{"compound": "MoRu3Si2", "space_group": "P4/mmm", "method": "PBEsol", "lowest optical phonon at the zone centre (negative if imaginary) [cm⁻¹]": 87.52}
{"compound": "Hf3Ti2In", "space_group": "Cmmm", "system": "at 1.5 GPa", "method": "HSE06", "volume [Å³/atom]": 20.3}
{"compound": "WPt₂SSe₅", "space_group": "No. 156", "method": "rVV10", "lowest optical phonon at the zone centre (negative if imaginary) [cm⁻¹]": 21.89}
{"compound": "Mg₂AlNbO₆", "space_group": "No. 225", "method": "SevenNet-0 (machine-learned potential)", "remark": "without LO-TO splitting", "highest zone-center phonon [cm-1]": 974}
{"compound": "LaGa₆AlN₈", "space_group": "No. 111", "method": "r2SCAN", "formation energy [eV/atom]": -0.73}
{"compound": "TiNbAl", "space_group": "No. 194", "system": "strained +1.2% in shear between [112̄0] and [11̄00]", "method": "MACE-MPA-0 (machine-learned potential)", "lowest optical phonon at the zone centre (negative if imaginary) [cm⁻¹]": 88.74}
{"compound": "Ca₄Ir₂InGaN₂", "space_group": "No. 139", "method": "PBEsol", "bulk modulus [GPa]": 86}
{"compound": "Ba2FeO2F2", "space_group": "I4/mmm", "method": "r2SCAN+rVV10", "density of states within about 0.2 eV of the Fermi level [states/eV per atom]": 0.077, "spin polarisation near the Fermi level [%]": -32.44, "largest spin moment on one atom [μB]": 3.466}
{"compound": "NaCl-type MgTe", "system": "biaxially strained by +1.5% in the (001) plane", "method": "HSE06", "calculated smallest direct gap [eV]": 2.830, "measured": "unstrained MgTe (F-43m): band gap = 3.5 eV (quoted in the Experimental column of Table 1)"}
{"compound": "NaCaCdInBr₆", "space_group": "No. 146", "method": "MACE-MPA-0 (machine-learned potential)", "shear modulus (Hill average) [GPa]": 7.49, "Young's modulus (Hill average) [GPa]": 20.07, "elastic constant C11 [GPa]": 31.88, "elastic constant C12 [GPa]": 17.85, "elastic constant C13 [GPa]": 15.62, "elastic constant C33 [GPa]": 27.41}
{"compound": "Ti₃Ta₂NbMo₃Al₃", "space_group": "No. 35", "method": "optB88-vdW", "density of states within about 0.4 eV of the Fermi level [states/eV per atom]": 0.566}
{"compound": "YAlCO", "space_group": "P63mc", "method": "SCAN", "volume [Å³/atom]": 13.3}
{"compound": "TiIrCoIn", "space_group": "No. 216", "method": "r2SCAN", "remark": "without LO-TO splitting", "highest zone-center phonon [cm-1]": 223}
{"compound": "TaZr₂S₅Se", "space_group": "No. 156", "method": "LDA", "volume [Å³/atom]": 20.3}
{"compound": "Ti₂VSi₂", "space_group": "No. 127", "system": "-0.5% [110] uniaxial strain", "method": "optB86b-vdW", "density of states within about 0.2 eV of the Fermi level [states/eV per atom]": 0.552}
{"compound": "BiNbO₄", "space_group": "No. 88", "method": "r2SCAN", "formation energy [eV/atom]": -2.28}